Q: What does PBEsol give for BaSr2Pb3Se6 [C2/m]?
A: The mean electronic relative permittivity is 8.644 and the long-wavelength refractive index (mean over directions) is 2.940.

Task: estimate the r2SCAN result for Ga3AlNAs3 [P3m1].
Answer: calculated band gap 0.00 eV

Task: estimate the PBEsol result for Mg2NbAg3 [P4/mmm] (remark: doubtful).
Answer: electron-phonon coupling constant λ 0.392

Task: estimate the HSE06 result for Cd3SSe2 [Cc].
Answer: energy of formation -0.77 eV per atom

Task: estimate the r2SCAN result for TaWGeSi3 [P4mm].
Answer: lattice constant a 3.267 Å, lattice constant c 8.065 Å, density 10.07 g/cm³, mean distance to the nearest neighbour 2.639 Å, shortest distance from Ta to its first shell of neighbours 2.663 Å and longest distance from Ta to its first shell of neighbours 2.734 Å

Task: estimate the optB88-vdW result for CsClF6 [R-3] (biaxially strained by +1.6% in the (0001) plane).
Answer: volume 17.1 Å³ per atom

Q: What does LDA give for Ba2Sr2Zn4Si3Ge [I4mm]?
A: The volume is 22.9 Å³ per atom.

Q: What does HSE06 give for Lu2ZrP3 [I4/mmm]?
A: The density of states within about 0.4 eV of the Fermi level is 0.215 states/eV per atom and the highest zone-centre vibration of the computed cell is 328.2 cm⁻¹.

Q: What does r2SCAN give for ordered KBeAs0.25P0.75 [Imm2]?
A: The lowest optical phonon at the zone centre (negative if imaginary) is 82.13 cm⁻¹.

Q: What does r2SCAN+SOC give for LaCd2HgSi [I4mm]?
A: The energy of formation is -0.43 eV per atom.

Measurements on unstrained MgO (Fm-3m) find a band gap of 7.8 eV.
Task: estimate the PBE0 result for MgO [Fm-3m] (+1.6% uniaxial strain along [110]).
Answer: calculated band gap 7.05 eV

Q: What does HSE06 give for Au2ZnSiSe2S2 [C2] (remark: doubtful: it relaxed to a cell whose proportions differ from the given one's by over 8%)?
A: The mean electron mass is 0.24 electron masses.

In experiments on Sn (diamond cubic (alpha-Sn), Fd-3m), the highest zone-centre phonon is 198 cm⁻¹ (film, 300 K, Raman spectroscopy).
Task: estimate the PBEsol result for α-tin [Fd-3m] (biaxially strained by +3% in the (001) plane) (remark: without LO-TO splitting).
Answer: top optical phonon 176 cm⁻¹

Task: estimate the HSE06 result for Zn2CdO3 [Cmc21].
Answer: energy of mixing from ZnO and CdO in the P63mc structure 2.487 meV/atom

Q: What does PET-OMAD-S (machine-learned potential) give for half-Heusler LiAlGe?
A: The bulk modulus is 59 GPa.

Q: What does MS-PBEl give for SrLaAg2Sn2 [P-3m1]?
A: The energy of formation is -0.64 eV per atom.

Q: What does B1WC give for CsRbThPbS4 [P2/m]?
A: The calculated smallest direct gap is 2.952 eV.

Q: What does HSE06 give for IrRu [Pm-3m]?
A: The net moment is 1.57 μB per atom.

Q: What does EAM (force field) give for Ti3Co6Ni2Pt [C2/m]?
A: The transverse speed of sound in a polycrystal is 2.485 km/s and the elastic Debye temperature is 355.5 K.

Q: What does PBEsol give for Au5In [C2/m]?
A: The volume is 17.6 Å³ per atom.

Q: What does LDA (VWN) give for Pt3Te4Se2 [R3]?
A: The density of states within about 0.4 eV of the Fermi level is 0.369 states/eV per atom.

Task: estimate the LDA result for AlSn3Cu2 [Fmm2].
Answer: volume 18.4 Å³ per atom

Q: What does HSE06 give for KBiSeTe [R3m]?
A: The calculated band gap is 1.75 eV.

Q: What does rMS-RPBEl give for CdHgZnSe3 [Cm] (remark: doubtful: it includes the strain energy of another functional's geometry)?
A: The energy of formation is -0.43 eV per atom.